Calculated properties

Hf4O (space group Cmce, orthorhombic) / Eliashberg theory (on r2SCAN's linear response, with PBEsol's spin-orbit correction) / Sommerfeld coefficient γ (r2SCAN, SOC-corrected where applicable) 7.02 mJ/(mol K²) / r2SCAN superconducting critical temperature from the anisotropic Eliashberg equations with any spin–orbit coupling (SOC) correction applied 0.0 K / λ_ep (r2SCAN, with any SOC correction) 0.34 / isotropic Eliashberg T_c (r2SCAN, SOC-corrected where applicable) 0.0 K / λ × mean-squared phonon energy 114 meV² / α²F-weighted log-average phonon energy from r2SCAN, including any correction for SOC 14.1 meV
RbC6 (space group P63/mmc, hexagonal) / r²SCAN / compression modulus 111 GPa
BaBi2O4 (space group C2/m, monoclinic) / HSEsol / volume 21 Å³/atom
spinel HgAl2S4 / r2SCAN+rVV10 / volume 19 Å³/atom [measured: HgAl2S4 (I-4): volume 22.07 Å³/atom (diffraction)]
AsHS2 (space group Cc), (110) surface / r²SCAN / E_surf 0.1 J/m²
MoP (space group P-6m2) / r²SCAN / root mean square Fermi velocity 6.73 10⁵ m/s / ħω_p,a 5.21 eV / ω_p (E ∥ b) 5.21 eV / c-axis plasma frequency 6.06 eV
Sr3Fe3TaSi2O14 (space group P321) / Meep, on r2SCAN+U with the gap of HSE06 / wire-grid polarizer extinction ratio at 248 nm 8.6 dB / transmission of the wire grid at 248 nm 72 %
wurtzite-derived cadmium germanium nitride / HSE / calculated band-gap energy 2.3 eV
zinc blende GeSi / PET-MAD, in a cluster expansion on structures that the potential relaxed and DFT didn't / antisite fraction at 1000 K from an MLIP-based cluster expansion 50 % / cluster-expansion ordering energy based on a machine-learned interatomic potential -8 meV atom⁻¹
YRh3C (space group Pm-3m, cubic) / r²SCAN / magnetic moment 0.0 Bohr magnetons per atom
AgGaSnS4(112) (space group I-4, tetragonal) / r2SCAN+rVV10 / E_surf 0.6 J/m²
Ba2Cd3Bi4(001) (space group Cmce, orthorhombic) / r²SCAN / E_surf 0.4 J/m²
PaCu2In (space group Fm-3m, cubic) / GGA-PBEsol / smallest principal value of the phonon-limited resistivity tensor at 300 K 14.41 micro-ohm cm / ρ_max/ρ_min over crystal directions 1.00 / phonon-limited electrical resistivity at 77 K from the Ziman formula 2.93 micro-ohm cm / phonon-limited TCR at 300 K 0.346 % per K / Drude transport lifetime τ_tr at T = 300 K 20.0 fs / plasma frequency (PBEsol) 4.12 eV
Rh3Pd2 (space group R-3m, rhombohedral) / r2SCAN+rVV10 / density 12.36 g/cm³ / energy above the convex hull of competing phases 30 meV atom⁻¹ / cohesive energy 5.24 eV atom⁻¹ / DOS at E_F 1.29 per eV per atom
ZrSnO4 (space group P2/c, monoclinic), temperature: 300 / r²SCAN / κ_ph ∥ c (300 K, BTE, r2SCAN) 13.66 W m⁻¹ K⁻¹
Hf4C3N (space group Pm-3m, cubic) / r²SCAN / density 12.94 g/cm³ / energy above the convex hull of competing phases 2 meV atom⁻¹ / cohesive energy 8.03 eV atom⁻¹ / DOS at E_F 0.16 per eV per atom
Li2PtO2 (space group Immm, orthorhombic) / HSE06+D3 / calculated band-gap energy 3.7 eV
monazite-type strontium selenate / an optimally tuned hybrid with spin-orbit coupling / calculated band-gap energy 7.6 eV
AlGeTe3 (space group P-31m, trigonal) / G0W0 from HSE06 with spin-orbit coupling / E_inv (G0W0, negative for inverted bands) 1.86 eV / G0W0 class margin 1.86 eV
NaFe2Mo2O8(OH)·H2O(11-1) (space group Cm, monoclinic) / r²SCAN (remark: may be polar) / E_surf 0.5 J/m²
MgCdZn2S4(103) (space group I-42m, tetragonal) / r2SCAN+rVV10 / E_surf 0.8 J/m²
LaMg4Ag2 (space group I4/mmm, tetragonal) / r²SCAN / density 4.84 g/cm³ / energy above the convex hull of competing phases 115 meV atom⁻¹ / cohesive energy 2.46 eV atom⁻¹ / DOS at E_F 0.39 per eV per atom
CuCr2O4 (space group I41/amd), double counting: fixed, bands: pbesol, kelvin: 600 / PBEsol+DMFT at 600 K with a fixed double counting, paramagnetic / largest persistent on-site moment along one axis in the paramagnetic DMFT solution 2.89 μB / maximum root-mean-square z component of the instantaneous local moment in DMFT 3.05 μB
PbLu2S4 (space group Pnma, orthorhombic) / r2SCAN+rVV10, averaged at 300 K / ⟨m_h*⟩ 1.22 mₑ
potassium cuprate(III) (space group Cmcm, orthorhombic) / r2SCAN+U / volume 17 Å³/atom [measured: volume 17.39 Å³/atom (diffraction)]
RaMg2(AsO4)2 (space group R-3, rhombohedral) / r²SCAN / lattice contribution to the thermal conductivity along a at 300 K (Boltzmann transport, r2SCAN functional) 4.44 W m⁻¹ K⁻¹ / BTE-calculated b-direction phonon thermal conductivity κ_ph at 300 K in r2SCAN 4.44 W m⁻¹ K⁻¹ / κ_ph ∥ c (300 K, BTE, r2SCAN) 1.80 W m⁻¹ K⁻¹ / Λ_50 at 300 K (phonon BTE, r2SCAN) 11.7 nm / mean κ_lat at 300 K with no phonon–isotope scattering (r2SCAN phonon BTE) 3.58 W m⁻¹ K⁻¹ / proportion of heat-carrying phonon scattering due to four-phonon interactions in an r2SCAN BTE calculation at 300 K 7.2 %
SrZn5 (space group P6/mmm, hexagonal) / anisotropic Eliashberg theory in r2SCAN / anisotropic Eliashberg T_c (r2SCAN) 0.8 K
As2TeSe2 (space group R-3m, rhombohedral) / r2SCAN+rVV10 / formation energy 0.0 eV atom⁻¹
La4O4S3 (space group Amm2), (101) surface / r²SCAN / E_surf 0.8 J/m²
germanium ditelluride (space group I-42d, tetragonal) / HSE06+D3 / volume 31 Å³/atom
LaYCu10 (space group Pmmm, orthorhombic) / r²SCAN / calculated band-gap energy 0.0 eV
AgCuIn2Te2Se2 (space group C2, monoclinic), temperature: 300 / HSE / HSE06 BTE lattice thermal conductivity κ_L in the best-conducting direction at 300 K 2.73 W m⁻¹ K⁻¹ / mean lattice contribution to the thermal conductivity at 300 K with all elements monoisotopic (Boltzmann equation, HSE06) 2.49 W m⁻¹ K⁻¹ / relative contribution of four-phonon processes to the scattering of heat-carrying modes at 300 K, from the Boltzmann transport equation with HSE06 20.6 % / Λ_50 at 300 K (phonon BTE, HSE06) 146.8 nm / lattice contribution to the a-axis thermal conductivity at 300 K (HSE06 + BTE) 2.37 W m⁻¹ K⁻¹ / lattice thermal conductivity along the b axis at 300 K from the Boltzmann transport equation with HSE06 2.36 W m⁻¹ K⁻¹